Calculated properties

[DFT-HSE06] β-MgMoO4 (space group C2/m): calculated band-gap energy = 5.17 eV [lab value: band gap 4.97 eV (single crystal, optical absorption edge)]